First-principles data

KPtScSn (space group F-43m, cubic) / DFT-r2SCAN / magnetic moment: 0.00 μB per atom
OTl₂ (space group Fm-3m, cubic) / DFT-PBE / density: 9.77 g/cm³ / energy above competing phases: 325 meV/atom / cohesive energy: 2.62 eV/atom / states at Fermi level: 0.16 per eV per atom; vs experiment: OTl2 (R-3m): cohesive energy 2.69 eV per atom (heats of formation); OTl2 (rhombohedral, R-3m): density 10.36 g/cm³
Al₂BeO₄ (space group Fd-3m, cubic) / DFT-r2SCAN / calculated band gap: 7.67 eV; vs experiment: Al2BeO4 (Pnma): band gap 9.0 eV (approximate value)
CsTl2F7 (space group I4/mmm) / DFT-r2SCAN / formation energy: -2.16 eV per atom
BaTe₄Tl₂ (space group P4/nbm, tetragonal) / DFT-r2SCAN / volume: 39.3 Å³ per atom
B₃CV (space group Pmn2₁, orthorhombic), without spin polarization / DFT-r2SCAN / shear modulus: 234 GPa / Young's modulus: 556 GPa
CrKO₂ (space group I-42d, tetragonal) / DFT-r2SCAN / magnetic moment: 0.75 μB per atom
KSbO3-type Bi₃Cr₃O₁₁ / r2SCAN+U / density: 8.27 g/cm³ / energy above competing phases: 74 meV/atom / states at Fermi level: 0.25 per eV per atom
CuAlCl4 (space group Pmn21) / r2SCAN+rVV10 / volume: 23.2 Å³ per atom; vs experiment: CuAlCl4 (Pna21): volume 25.06 Å³/atom (293 K, diffraction)
ordered BSe₀.₂₅S₀.₇₅ (space group Pm, monoclinic) / r2SCAN+rVV10 / formation energy: -0.41 eV per atom
Na2SnO3 (space group C2/m) / r2SCAN+rVV10 / formation energy: -1.98 eV per atom; vs experiment: Na2SnO3 (phase not stated): formation enthalpy -276 kcal/mol (298 K)
B₂F₇K (space group P2₁2₁2₁, orthorhombic) / DFT-r2SCAN / magnetic moment: 0.00 μB per atom